cubic cesium lead fluoride in Pm-3m, No. 221; DFT-PBEsol (remark: without LO-TO splitting); highest zone-center phonon 161 cm-1
Nb3CO2 in P-3m1, No. 164; MACE-MPA-0 (machine-learned potential) (remark: without LO-TO splitting); highest zone-center phonon 599 cm-1
Sc2MnSiN4 in P-6m2; SevenNet-l3i5 (machine-learned potential) (remark: doubtful: it relaxed to a cell whose proportions differ from the given one's by over 8%; without LO-TO splitting); highest zone-center phonon 600 cm-1
wurtzite magnesium telluride, ε_[0001] = +0.8%, uniaxial; DFT-PBE (remark: without LO-TO splitting); highest zone-center phonon 253 cm-1
Pt3As2Se2 in I2_13, No. 199; MACE-MPA-0 (machine-learned potential) (remark: without LO-TO splitting); highest zone-center phonon 214 cm-1
Zn2MgO3 in Imm2, No. 44, +1% biaxial strain parallel to (001); DFT-PBE (remark: without LO-TO splitting); highest zone-center phonon 519 cm-1
brizziite (sodium antimonate), +2.4% biaxial strain parallel to (0001); PET-OMAD-S (machine-learned potential) (remark: without LO-TO splitting); highest zone-center phonon 606 cm-1
ordered Ga0.75Al0.25As in P3m1, No. 156, ε_[0001] = -0.75%, uniaxial; DFT-PBEsol (remark: without LO-TO splitting); highest zone-center phonon 367 cm-1
CdSnSeTe in P4/mmm; PET-MAD-S 1.6 (machine-learned potential) (remark: without LO-TO splitting); highest zone-center phonon 108 cm-1
Bi3Sb in R3m, No. 160, +1% biaxial strain parallel to (0001); PET-OMAD-S (machine-learned potential) (remark: without LO-TO splitting); highest zone-center phonon 124 cm-1
ScBiMn2O6 in R3; PET-OMat-S (machine-learned potential) (remark: without LO-TO splitting); highest zone-center phonon 526 cm-1
chalcopyrite magnesium silicon nitride in I-42d, No. 122, (001)-plane biaxial strain: +2.25%, cell clamped out of plane; DFT-PBE (remark: without LO-TO splitting); highest zone-center phonon 814 cm-1 [measured: unstrained MgSiN2 (wurtzite-derived orthorhombic, Pna21): highest zone-centre phonon 1026 cm⁻¹ (powder, Raman)]
NbTiSr2O6 in P4/mmm, No. 123; SevenNet-0 (machine-learned potential) (remark: without LO-TO splitting); highest zone-center phonon 582 cm-1
Tc4MgO8 in R-3m, No. 166; SevenNet-l3i5 (machine-learned potential) (remark: without LO-TO splitting); highest zone-center phonon 808 cm-1
NiIr2Fe in P-6m2, No. 187; SevenNet-l3i5 (machine-learned potential) (remark: without LO-TO splitting); highest zone-center phonon 401 cm-1
AlRuBi2O6 in P4/mmm, No. 123; PET-OMat-S (machine-learned potential) (remark: without LO-TO splitting); highest zone-center phonon 667 cm-1